First-principles data

Task: estimate the HSE result for Ca2ZrTiO6 (space group Pmm2).
Answer: theoretical Eg^dir 4.835 eV

Task: estimate the GGA-PBEsol result for InAlN2 (space group R-3m) (+0.5% biaxial strain in the (0001) plane).
Answer: lowest optical-branch frequency at the BZ center (negative for an imaginary mode) 183.4 cm⁻¹ and average electronic part of the relative permittivity 7.410

Task: estimate the PBEsol+U result for MnGeO3 (space group R3c) (at 7.5 GPa) (remark: not the ground state).
Answer: magnetic moment 1.00 μ_B/atom

Task: estimate the SevenNet-0 (machine-learned potential) result for Hf2Ru2AsP (space group P-6) (+2% biaxial strain in the (0001) plane, other dimensions held).
Answer: strain energy Es 15.40 meV atom⁻¹ and average in-plane stress (σxx + σyy)/2 (tensile > 0) 7.214 GPa

Task: estimate the GGA-PBE result for B3PAsSb (space group P3m1).
Answer: volume 14.7 Å³ per atom

Q: What does SevenNet-0 (machine-learned potential) give for PtPd2NiSi4 (space group Pm)?
A: The Voigt–Reuss–Hill shear modulus is 32.62 GPa and the modulus of elasticity (Hill average) is 91.04 GPa.

Task: estimate the GGA-PBEsol result for 3C-Ag.
Answer: density of states N(E) averaged over approximately EF ± 0.2 eV 0.263 states/eV per atom, ⟨vF⟩ 14.19 10⁵ m/s, Voigt–Reuss–Hill shear modulus 34.90 GPa, modulus of elasticity (Hill average) 95.40 GPa, c12 106.8 GPa and c44 53.32 GPa
As measured, it has a shear modulus of 30.3 GPa (fcc), a Young's modulus of 82.7 GPa (293 K, isotropic aggregate), a C12 of 93.7 GPa (single crystal, 300 K, adiabatic) and a C44 of 45.4 GPa (fcc, single crystal, 298 K, adiabatic).

Task: estimate the r²SCAN result for Si8CGe7 (space group C2) (+0.75% biaxial strain in the (001) plane).
Answer: longest Si bond length in the first coordination shell 2.422 Å

Task: estimate the GGA-PBE result for HfZrTi2N2 (space group P21) (-3.6% biaxial strain in the (010) plane).
Answer: lattice parameter along the a axis 5.027 Å, unit cell dimension b 5.383 Å, c 6.100 Å, theoretical density 7.917 g/cm³, average nearest-neighbor distance ⟨dNN⟩ 2.111 Å and shortest bond length from Hf to its first coordination sphere 2.197 Å

Task: estimate the SCAN result for WTiO4 (space group Pmmm) (+3% biaxial strain in the (100) plane, other dimensions held).
Answer: theoretical bandgap energy 0.00 eV

Task: estimate the r²SCAN result for cubic GeTe (space group Fm-3m).
Answer: bulk modulus K 52 GPa
When GeTe (R3m) is measured, the bulk modulus is 35 GPa (synchrotron powder XRD in a diamond anvil cell).

Task: estimate the DFT-LDA result for BaSrZr2O6 (space group Cmmm) (remark: doubtful: it includes the strain energy of another functional's geometry).
Answer: relative energy vs. the Amm2 polymorph -4.23 meV atom⁻¹

Task: estimate the GFN1-xTB (tight binding) result for SiGe (space group R3).
Answer: bulk modulus K 64 GPa

Q: What does MACE-MPA-0 (machine-learned potential) give for TaVN2 (space group Imm2) (remark: without LO-TO splitting)?
A: The highest Γ-point phonon frequency is 566 cm⁻¹.

Q: What does GGA-PBEsol give for SnNF (space group F-43m) (remark: doubtful)?
A: The average nearest-neighbor distance ⟨dNN⟩ is 2.264 Å.

Task: estimate the GGA-PBEsol result for Au4In7Sb (space group Amm2) (+3% uniaxial strain along [010], other dimensions held).
Answer: average nearest-neighbor distance ⟨dNN⟩ 2.852 Å, shortest bond length from Sb to its first coordination sphere 2.866 Å and longest Sb bond length in the first coordination shell 2.904 Å